Within Boltzmann equation in r2SCAN, monoclinic ordered Ga0.5Al1.5O3 (#8) (temperature: 300, grain: 20) is found to have an isotropic average of the lattice thermal conductivity tensor at 300 K (Boltzmann transport, r2SCAN meta-GGA) of 26.09 W m⁻¹ K⁻¹, a lattice thermal conductivity along the least conductive direction at 300 K (BTE, r2SCAN) of 18.54 W m⁻¹ K⁻¹, a κ_L,max/κ_L,min at 300 K (r2SCAN, BTE) of 1.96, a mean fractional phonon linewidth at T = 300 K from r²SCAN Boltzmann transport calculations of 0.83 %, a relative coherence contribution to the lattice thermal conductivity at 300 K (BTE, r2SCAN) of 1.28 % and a direction-averaged κ_L (r2SCAN, 300 K, 20 nm grains) of 8.5 W m⁻¹ K⁻¹.
Within r2SCAN meta-GGA, Ni5Al6O14 (P2/m) is found to have a ΔE_f of -2.4 eV per atom.
hexagonal Rb4Cu6O5 (#190) was studied in r2SCAN+U, where its crystal density equals 4.69 g cm⁻³ and its energy above the lowest-energy combination of other phases equals 23 meV/atom.
cubic ordered MgSe0.75S0.25 (#215) was studied in r2SCAN meta-GGA, where its calculated energy gap equals 3.4 eV.
orthorhombic KBa2SrPOTe (#44) was studied in r2SCAN+rVV10, where its mean sound velocity (Debye average) equals 2.28 km s⁻¹, its maximum sound velocity over all directions equals 4.12 km s⁻¹, its minimum acoustic velocity v_min over all propagation directions equals 1.67 km s⁻¹, its polycrystalline acoustic impedance equals 15.9 MRayl and its Cahill–Watson–Pohl κ_L,min at T = 300 K equals 0.42 W m⁻¹ K⁻¹.
rhombohedral LiTaO3 (lithium tantalate) (#167) was studied in r2SCANh, where its cell volume per atom equals 11 Å^3/atom. As measured, LiTaO3 (R3c) has a volume of 10.56 Å³/atom (diffraction).
Within r2SCAN+U, rhombohedral HfVO3 (#161) is found to have a calculated smallest direct gap of 2.63 eV.
Within revTPSS, tetragonal La3Ti4Si2N11 (#100) is found to have a ΔE_f of -1.4 eV per atom.
trigonal K3BaCoHf4O12 (#156) was studied in r2SCAN+rVV10, where its ΔE_f equals -3.0 eV per atom.
Ba2BiCdO6 (I4/m) was studied in r2SCAN meta-GGA, where its rms group velocity of electrons at the Fermi energy equals 3.08 10⁵ m/s, its plasma frequency ω_p along a equals 2.51 eV, its ω_p (E ∥ b) equals 2.51 eV and its plasma frequency along the c axis equals 2.55 eV.
tetragonal ordered In0.2Al0.8Sb (#82) was studied in r2SCAN+rVV10, where its shear modulus of elasticity equals 30 GPa and its Young's modulus of elasticity equals 76 GPa.
orthorhombic AlSBr (#33) was studied in HSE06+D3, where its cell volume per atom equals 27 Å^3/atom.
orthorhombic CuAlTeSe (#17) (carriers: electrons) was studied in a model fitted to full electron-phonon transport (PBEsol, on bands fitted to HSE06's), where its peak directionally averaged thermoelectric power factor for electrons, predicted by a model fit to full matrix elements equals 11 μW/(cm K²).
Within HSE06 with spin-orbit coupling where it matters, at 300 K, tetragonal NaSH (sodium hydrosulfide) (#129) is found to have a HSE06 hole DOS mass of 4.05 m_e.
cubic KRuO3 (#221) was studied in r2SCAN+U, where its calculated energy gap equals 0.7 eV.
Within Boltzmann equation in PET-MAD, on a structure that the potential relaxed and DFT didn't, aragonite calcium carbonate (temperature: 300) is found to have an average phonon thermal conductivity at 300 K from Boltzmann transport with an ML potential of 2.05 W m⁻¹ K⁻¹, a lattice thermal conductivity along the most conductive direction at 300 K from the Boltzmann transport equation with a machine-learned potential of 2.19 W m⁻¹ K⁻¹, a MLIP-BTE phonon thermal conductivity at 300 K, minimised over all directions of 1.91 W m⁻¹ K⁻¹, a lattice thermal conductivity anisotropy ratio κ_max/κ_min at 300 K (BTE, machine-learned potential) of 1.15, a directionally averaged lattice thermal conductivity κ_L of the isotopically pure crystal at 300 K from the phonon BTE with an ML potential of 2.09 W m⁻¹ K⁻¹ and a mean ratio of phonon linewidth to phonon frequency at 300 K from the Boltzmann equation with MLIP force constants of 6.60 %. When it is measured, the thermal conductivity is 2.24 W/(m K) (aragonite, 293 K).
Within r2SCAN+U, Tl2Ni2O7 (C2) is found to have a cell volume per atom of 15 Å^3/atom.
Within r2SCAN meta-GGA, SrB2O4 (Pbcn) is found to have a high-frequency relative permittivity of 2.64, a minimum optical phonon frequency at q = 0 of 50 1/cm and a highest optical phonon frequency for q → 0 including the nonanalytic term of 1594 1/cm.
Within r2SCAN meta-GGA, orthorhombic Fe5CoB2 (#47) is found to have a shear modulus of elasticity of 132 GPa and a Young's modulus of elasticity of 328 GPa.
orthorhombic BaLa2CuO5 (#62) (temperature: 300) was studied in Boltzmann equation in PET-OMat, on a structure that the potential relaxed and DFT didn't, where its coherence (tunnelling) conductivity normalised to total κ_L at 300 K (BTE, MLIP force constants) equals 42.45 %, its proportion of heat-carrying phonon scattering due to 4-phonon interactions at 300 K (Peierls-Boltzmann equation, machine-learning force field) equals 13.1 %, its phonon mean-free-path at a normalised accumulated thermal conductivity of 0.5 at 300 K (Peierls–Boltzmann equation, ML interatomic potential) equals 3.2 nm, its MLIP lattice thermal conductivity in the a direction at 300 K from the phonon BTE equals 1.31 W m⁻¹ K⁻¹, its MLIP-based phonon thermal conductivity in the b direction at 300 K from Boltzmann transport theory equals 1.51 W m⁻¹ K⁻¹ and its κ_ph ∥ c (300 K, BTE, ML potential) equals 1.01 W m⁻¹ K⁻¹.
Within r2SCAN meta-GGA, rhombohedral Mg3Zr4NbN8 (#166) is found to have a compression modulus of 219 GPa.
Within r2SCAN meta-GGA, orthorhombic KLiO (#64) is found to have a shear modulus of elasticity of 15 GPa and a Young's modulus of elasticity of 40 GPa.
Within PBEsol+U, triclinic Ca10Cr4O17(PO4)2 (#1) is found to have a high-frequency relative permittivity of 3.91, a lowest optical phonon frequency of 45 1/cm, a highest optical phonon frequency for q → 0 including the nonanalytic term of 1075 1/cm and a Pekar factor 1/ε_∞ − 1/ε_0 of 0.190.
orthorhombic Na2AuP (#63) (temperature: 600, bands: hse06, doping: 19) was studied in Boltzmann transport with scattering in proportion to the density of states (r2SCAN's bands fitted to HSE06's, with spin-orbit coupling), where its Seebeck coefficient at 600 K and an electron concentration of 10¹⁹ cm⁻³ (scattering rate proportional to the DOS) equals -207 μV K⁻¹ and its Seebeck coefficient α at n_h = 10¹⁹ cm⁻³ and T = 600 K with relaxation time τ ∝ 1/DOS equals 270 μV K⁻¹.
The (110) facet of orthorhombic CsRbCdSnTe4 (#23) was studied in r2SCAN+rVV10, where its γ_surf equals 0.3 J/m².
orthorhombic LiAlSi3 (#62) was studied in r2SCAN meta-GGA, where its crystal density equals 2.11 g cm⁻³, its energy above the lowest-energy combination of other phases equals 114 meV/atom, its energy of cohesion equals 3.87 eV per atom and its D(E_F) equals 0.08 per eV per atom.
orthorhombic Mg3Zr4N7 (#65) was studied in r2SCAN+rVV10, where its magnetization M equals 0.0 Bohr magnetons per atom.
rhombohedral BiInO3 (bismuth indate) (#161) was studied in r2SCAN meta-GGA, where its crystal density equals 8.52 g cm⁻³, its energy above the lowest-energy combination of other phases equals 31 meV/atom and its energy of cohesion equals 4.18 eV per atom.
Within r2SCAN+rVV10, monoclinic BaPbV2O7 (#7) is found to have a magnetization M of 0.0 Bohr magnetons per atom.
tetrataenite (FeNi) was studied in DFT (PBEsol), where its minimum eigenvalue of the electron-phonon resistivity tensor ρ_e-ph at 300 K equals 2.64 uOhm cm, its average phonon-limited current spin polarization equals 75 %, its absolute value of the average spin polarisation of the phonon-limited current equals 75 % and its phonon-limited current spin polarization P, maximized over direction equals 77 %.
Within r2SCAN with the gap of HSE06, with independent particles, SrBi2O4 (C2/m) is found to have an extinction coefficient κ of the film at a wavelength of 193 nm of 0.97 and a film n at 193 nm of 2.10.
Within HSE06 hybrid DFT, KAl2SnBi3 (R3m) is found to have a calculated smallest direct gap of 0.16 eV.